Computed values

formula	symmetry	system	functional	remark	result	expt.
ferroelectric orthorhombic HfO₂	-	-	DFT-PBEsol	-	calculated Eg (direct) 4.559 eV	HfO2 (phase not stated): smallest direct gap = 5.9 eV
C₁₄H₄Te₁₂	P1̄, No. 2	pressure: 1.5 GPa	HSEsol	-	calculated Eg (direct) 0.851 eV	-
rock-salt TlCl	Fm-3m	-	QSGW	-	calculated Eg (direct) 4.128 eV	TlCl (CsCl structure, Pm-3m): smallest direct gap = 3.41 eV (4.2 K, X6+ to X6-)
GeSiO₄	P4̄2₁m, No. 113	-	GW (G₀W₀@PBE)	-	calculated Eg (direct) 5.492 eV	-
ZnGaSbS	R3m, No. 160	-	CAM-B3LYP	-	calculated Eg (direct) 3.220 eV	-
CdGa₂Te₄	P4̄2m, No. 111	-	DFT-HSE06	-	calculated Eg (direct) 1.380 eV; median photon energy of the optical transitions 4.673 eV	-
Cu2CdSnTe4	I-42m	-1.2% biaxial strain in the (110) plane	B3PW91	-	calculated Eg (direct) 0.916 eV	-
Mg₃TeSe₂	Immm, No. 71	-	DFT-HSE06	-	calculated Eg (direct) 1.541 eV	-
Na₃AlF₆	I4/mmm, No. 139	pressure: 20 GPa	DFT-HSE06	-	calculated Eg (direct) 8.093 eV	-
Sc₂Si₄O₁₁	P1̄, No. 2	uniaxial strain ε = +1.6% along [100]	GW (G₀W₀@HSE06)	-	calculated Eg (direct) 7.724 eV	-
Ta₂O₅	C2/m, No. 12	under biaxial strain of -0.75% in the (010) plane	DD-RSH-CAM	-	calculated Eg (direct) 6.397 eV	unstrained Ta2O5 (Amm2): band gap = 4.0 eV (powder, diffuse reflectance)
HfSn₄S₈Se₂	P3m1, No. 156	-	evGW0@PBEsol	-	calculated Eg (direct) 2.087 eV	-
MgZnIn4Se8	R3m	-	DFT-HSE06	-	calculated Eg (direct) 0.738 eV	-
C₄H₉PO₄Te	Pc, No. 7	-	mBEEF	-	calculated Eg (direct) 3.518 eV	-
Mg₂SnCdSe₄	C2/m, No. 12	-	evGW0@r2SCAN	-	calculated Eg (direct) 2.359 eV	-
Mg₄HfTiO₈	P1̄, No. 2	-	DFT-HSE06	-	calculated Eg (direct) 4.618 eV	-
Cu₂ZnGeS₄	Ama2, No. 40	-	DFT-r2SCAN	-	calculated Eg (direct) 0.693 eV	Cu2ZnGeS4 (Pmn21): smallest direct gap = 2.38 eV (300 K, electrolyte electroreflectance)
Pb₂ScBiO₆	Fm3̄m, No. 225	-	HSEsol	-	calculated Eg (direct) 3.571 eV	-
SnF3Br	Pmmn	-	GLLB-SC	-	calculated Eg (direct) 4.194 eV	-
Cd3Mg2Se5	Imm2	-	DFT-HSE06	-	calculated Eg (direct) 2.172 eV	-
Pb₅S₂SeTe₂	I4mm, No. 107	pressure: 2 GPa	DFT-PBEsol	doubtful: the gap is so narrow that the bands may be crossed or inverted	calculated Eg (direct) 0.208 eV	-
Rb₂SrSn₂Se₄	C2/m, No. 12	with the lattice vectors of Rb₂SrSn₂S₄	DFT-HSE06	-	calculated Eg (direct) 1.173 eV	-
BaPbF₆	R3̄, No. 148	-	DSH	-	calculated Eg (direct) 8.243 eV	-
Rb2NaBi	P63/mmc	-	DFT (LDA)	doubtful: the gap is so narrow that the bands may be crossed or inverted	calculated Eg (direct) 0.028 eV	-